PBEsol, quasi-harmonic to first order run on delta-YH₂ finished: mean linear thermal expansion at 300 K by PBEsol = 7.0 10⁻⁶/K, mean linear thermal expansion from 300 to 1000 K by PBEsol = 12.2 10⁻⁶/K, mean Grüneisen parameter at 300 K by PBEsol = 1.03
PBEsol, quasi-harmonic to first order run on LiMoZn6 in Fm-3m finished: mean linear thermal expansion at 300 K by PBEsol = 13.7 10⁻⁶/K, mean linear thermal expansion from 300 to 1000 K by PBEsol = 14.4 10⁻⁶/K, mean Grüneisen parameter at 300 K by PBEsol = 1.65, thermal pressure coefficient at 300 K by PBEsol = 4.60 MPa/K
PBEsol, quasi-harmonic to first order run on Sn₂YLu₃C₂ in P3m1, trigonal finished: mean linear thermal expansion at 300 K by PBEsol = 11.3 10⁻⁶/K, mean linear thermal expansion from 300 to 1000 K by PBEsol = 11.8 10⁻⁶/K, mean Grüneisen parameter at 300 K by PBEsol = 1.62, thermal pressure coefficient at 300 K by PBEsol = 2.98 MPa/K
PBEsol, quasi-harmonic to first order run on rock-salt CaS in Fm3̄m, cubic finished: mean linear thermal expansion at 300 K by PBEsol = 13.7 10⁻⁶/K, mean linear thermal expansion from 300 to 1000 K by PBEsol = 14.5 10⁻⁶/K, mean Grüneisen parameter at 300 K by PBEsol = 1.45, thermal pressure coefficient at 300 K by PBEsol = 2.47 MPa/K; vs experimental value: linear thermal expansion coefficient = 13.4 10⁻⁶/K (295 to 723.15 K, high-temperature X-ray powder diffraction)
PBEsol, quasi-harmonic to first order run on Ta₄N₅ in I4/m, tetragonal finished: mean linear thermal expansion at 300 K by PBEsol = 5.2 10⁻⁶/K, mean linear thermal expansion from 300 to 1000 K by PBEsol = 6.3 10⁻⁶/K, mean Grüneisen parameter at 300 K by PBEsol = 1.69, thermal pressure coefficient at 300 K by PBEsol = 4.73 MPa/K
PBEsol, quasi-harmonic to first order run on NiLaSb in P6₃/mmc, hexagonal finished: mean linear thermal expansion at 300 K by PBEsol = 10.2 10⁻⁶/K, mean linear thermal expansion from 300 to 1000 K by PBEsol = 10.8 10⁻⁶/K, mean Grüneisen parameter at 300 K by PBEsol = 1.49, thermal pressure coefficient at 300 K by PBEsol = 2.63 MPa/K
PBEsol, quasi-harmonic to first order run on wurtzite AlP finished: mean linear thermal expansion at 300 K by PBEsol = 2.9 10⁻⁶/K, mean linear thermal expansion from 300 to 1000 K by PBEsol = 4.0 10⁻⁶/K, mean Grüneisen parameter at 300 K by PBEsol = 0.45; vs experimental value: AlP (F-43m): linear thermal expansion coefficient = 4.5 10⁻⁶/K (300 K)
PBEsol, quasi-harmonic to first order run on B1 LaTe finished: mean linear thermal expansion at 300 K by PBEsol = 10.7 10⁻⁶/K, mean linear thermal expansion from 300 to 1000 K by PBEsol = 11.1 10⁻⁶/K, mean Grüneisen parameter at 300 K by PBEsol = 1.54, thermal pressure coefficient at 300 K by PBEsol = 1.95 MPa/K; vs experimental value: linear thermal expansion coefficient = 18 10⁻⁶/K (293 to 573 K, X-ray)
PBEsol, quasi-harmonic to first order run on Zr₆MnI₁₂ in R3̄, rhombohedral finished: mean linear thermal expansion at 300 K by PBEsol = 23.2 10⁻⁶/K, mean Grüneisen parameter at 300 K by PBEsol = 1.02, thermal pressure coefficient at 300 K by PBEsol = 1.25 MPa/K
PBEsol, quasi-harmonic to first order run on Zr3Tc3Si2B in P-62m finished: mean linear thermal expansion at 300 K by PBEsol = 6.3 10⁻⁶/K, mean linear thermal expansion from 300 to 1000 K by PBEsol = 7.0 10⁻⁶/K, mean Grüneisen parameter at 300 K by PBEsol = 1.57
PBEsol, quasi-harmonic to first order run on SnPdAc in Imm2, orthorhombic finished: mean linear thermal expansion at 300 K by PBEsol = 14.8 10⁻⁶/K, mean linear thermal expansion from 300 to 1000 K by PBEsol = 15.2 10⁻⁶/K, mean Grüneisen parameter at 300 K by PBEsol = 1.93, thermal pressure coefficient at 300 K by PBEsol = 3.09 MPa/K
PBEsol, quasi-harmonic to first order run on La₃Li₂I₅ in P3̄m1, trigonal finished: mean linear thermal expansion at 300 K by PBEsol = 23.6 10⁻⁶/K, mean Grüneisen parameter at 300 K by PBEsol = 1.89
PBEsol, quasi-harmonic to first order run on Tm2Zn17 in R-3m finished: mean linear thermal expansion at 300 K by PBEsol = 18.9 10⁻⁶/K, mean Grüneisen parameter at 300 K by PBEsol = 2.05, thermal pressure coefficient at 300 K by PBEsol = 5.44 MPa/K
PBEsol, quasi-harmonic to first order run on rock-salt ThC finished: mean linear thermal expansion at 300 K by PBEsol = 7.2 10⁻⁶/K, mean linear thermal expansion from 300 to 1000 K by PBEsol = 7.5 10⁻⁶/K, mean Grüneisen parameter at 300 K by PBEsol = 1.47, thermal pressure coefficient at 300 K by PBEsol = 3.02 MPa/K; vs experimental value: linear thermal expansion coefficient = 6.53 10⁻⁶/K (295 to 1173 K, lattice parameter against temperature)
PBEsol, quasi-harmonic to first order run on Ag₃Ba₂Ge₅ in P4̄m2, tetragonal finished: mean linear thermal expansion at 300 K by PBEsol = 17.3 10⁻⁶/K, mean linear thermal expansion from 300 to 1000 K by PBEsol = 17.8 10⁻⁶/K, mean Grüneisen parameter at 300 K by PBEsol = 1.84, thermal pressure coefficient at 300 K by PBEsol = 3.35 MPa/K
PBEsol, quasi-harmonic to first order run on BaSi₈ in P3̄m1, trigonal finished: mean linear thermal expansion at 300 K by PBEsol = 5.7 10⁻⁶/K, mean linear thermal expansion from 300 to 1000 K by PBEsol = 6.6 10⁻⁶/K, mean Grüneisen parameter at 300 K by PBEsol = 0.77, thermal pressure coefficient at 300 K by PBEsol = 1.24 MPa/K